Calculated properties

With DFT (r2SCAN), we obtain for the (101) surface of La3NbO7 (Cmcm) (remark: may be polar) a surface energy per unit area of 1.1 J/m^2.

Calculations on MgNiO9Ti3Zn (P3) with r2SCAN+U yield a bulk modulus of 191 GPa.

With r2SCANh, we obtain for Al16CoGa8In7O48 (C2) a formation enthalpy of -2.5 eV/atom.

With DFT (r2SCAN), we obtain for the neutral Si vacancy in C3SiV4 (P63/mmc) (in the silicon-rich limit) a defect formation energy of 0.3 eV.

Calculations on Ca7O48SnTe8Ti8 (P312) with r2SCANh yield a volume per atom of 13 Å³/atom.

Calculations on Pt3Bi2S2 (I213) with DFT (r2SCAN) yield a volume per atom of 22 Å³/atom. Experimentally, it has a volume of 21.25 Å³/atom (diffraction).

Calculations on GdO9V3 (C2/c) with hybrid DFT (HSE06) yield a theoretical energy gap of 4.2 eV.

With DFT (r2SCAN), we obtain for the (111) surface of Ta2Nb3B6 (Cmmm) an electron work function of 4.2 eV.

Calculations on the (11-22) surface of K2CO3 (P63/mmc) with DFT (r2SCAN) (remark: perhaps lowered by a distortion) yield a surface energy per unit area of 0.3 J/m^2.

With r2SCAN+rVV10, we obtain for the (112) surface of ScZr2In (I4/mmm) a surface energy per unit area of 1.6 J/m^2.

With r2SCAN+U, we obtain for CuO12V5 (C2) an O vacancy formation energy E_vac at the surface of 2.76 eV.

Calculations on rhombohedral AlBiO3 with DFT (r2SCAN) yield a hole polaron level above the VBM of 1.09 eV and a self-trapping energy of the hole polaron of 0.384 eV.

With hybrid DFT (HSE06), we obtain for NbO(PO4) (P4/nmm) a theoretical energy gap of 5.0 eV.

With DFT (r2SCAN), we obtain for Ca2Cu4GaSi3 (P4mm) a formation enthalpy of -0.4 eV/atom.

Calculations on Ca5Si2N6 (C2/c) with r2SCAN+rVV10 yield a D_calc of 3.10 g/cm^3, an E_compound − E_competing phases of -30 meV per atom and a cohesive energy E_c of 5.21 eV/atom.

Calculations on Sc4CNS2 (P2/m) (face: (1 1 1)) with r2SCAN+rVV10 yield an E_surf of the energetically most favourable (111) termination of 1.13 J/m^2 and an electron work function ϕ of the (111) facet in its energetically favoured termination of 2.96 eV.

With r2SCAN+rVV10, we obtain for As2BaS4 (P21/c) a shear modulus of 16 GPa and a Young modulus of 40 GPa.

Calculations on a Zn-on-Al substitution in Al3N4Y (Cm) with the study of a defect (r2SCAN, against HSE06's band edges) yield a defect formation energy (DFE) with E_F at the center of the band gap, under defect-favoring growth conditions of 0.66 eV.

With DFT (r2SCAN), we obtain for AsIn3O7 (C2221) a theoretical energy gap of 1.5 eV.

Calculations on In4Pt4Y (P63/mmc) with DFT (r2SCAN) yield a volume per atom of 20 Å³/atom.

Calculations on Gd5O12Y3 (I212121) with DFT (r2SCAN) yield a D_calc of 6.69 g/cm^3, an E_compound − E_competing phases of 0 meV per atom and a cohesive energy E_c of 7.11 eV/atom.

Calculations on Ca15Sb16Sr8Ti (Cm) with HSEsol yield a D_calc of 3.91 g/cm^3 and an E_compound − E_competing phases of 23 meV per atom.

With r2SCAN+rVV10, we obtain for BaSc2Te4 (Pnma) a volume per atom of 32 Å³/atom.

With hybrid DFT (HSE06), we obtain for Ca5Sb2Te2 (C2/m) a theoretical direct gap E_g^dir of 1.12 eV.